Computed values

PBEsol predicts that Rb2SrSn2S4 in C2/m has a volume of 29.5 A^3/atom. Measurements on unstrained BaGe4O9 (P3) find a volume of 13.17 Å³/atom (diffraction). r2SCAN predicts that BaGe4O9 in P321 (+0.8% (11-20) biaxial strain) has a volume of 13.4 A^3/atom. PBEsol gives Ti2VMo2 in R-3m (at 2 gigapascals) a volume of 14.8 A^3/atom. r2SCAN gives Bi6Se5 in C2/m a volume of 29.8 A^3/atom. r2SCAN gives Ti3TaC2N2 in R-3m a volume of 10.1 A^3/atom. PBEsol gives Fe6Co2MnNi in P4mm (P4mm ordered phase, 14% dissimilar pairs) a volume of 11.0 A^3/atom. PBEsol gives Co3Ru in P-6m2 a volume of 11.2 A^3/atom. vdW-DF3-opt1 gives ScBiO4 in Cmmm a volume of 13.0 A^3/atom. PBEsol gives In2GaPBi2 in I-4m2 a volume of 31.3 A^3/atom. When unstrained WIr3 (P63/mmc) is measured, the volume is 14.35 Å³/atom (diffraction). PBEsol gives D019 WIr3 in P63/mmc (-1.6% (11-20) biaxial strain) a volume of 14.0 A^3/atom. r2SCAN predicts that VHg in P21/m has a volume of 18.0 A^3/atom. SevenNet-l3i5 (machine-learned potential) gives PbHgSTe in I-4m2 a volume of 28.7 A^3/atom. PBEsol predicts that KRbSe2O8F2 in P1 has a volume of 16.9 A^3/atom. r2SCAN predicts that BaRa2Ga3Si3H3 in R3 has a volume of 21.7 A^3/atom. vdW-DF predicts that CoPdSn2 in P-3m1 has a volume of 20.2 A^3/atom. r2SCAN predicts that ScNiNSe in P4/mmm has a volume of 14.3 A^3/atom. In experiments on unstrained ZnS (8-layer polytype, P63mc), the volume is 19.71 Å³/atom (diffraction). r2SCAN gives 8H-ZnS (-1.2% (11-20) biaxial strain) a volume of 19.3 A^3/atom. vdW-DF-C09 predicts that AgCN in R3m has a volume of 15.5 A^3/atom. In the lab, C10H8Br2Cl2N2Pd (P-1) at ambient pressure shows a volume of 14.00 Å³/atom (150 K, diffraction). rVV10 gives C10H8Br2Cl2N2Pd in P-1 (at 2 gigapascals) a volume of 12.0 A^3/atom. r2SCAN predicts that La2RhPt3Si4 in P-4m2 has a volume of 18.0 A^3/atom. PBEsol predicts that Mn2IrCo2PdGa2 in P-4m2 (at 4 gigapascals) has a volume of 12.5 A^3/atom. PBEsol predicts that Fe3Ni in R-3m has a volume of 11.0 A^3/atom. PET-OMat-S (machine-learned potential) gives CaAgAl4Ge2 in R-3m a volume of 20.8 A^3/atom. r2SCAN predicts that InB4N5 in I-4 has a volume of 7.4 A^3/atom.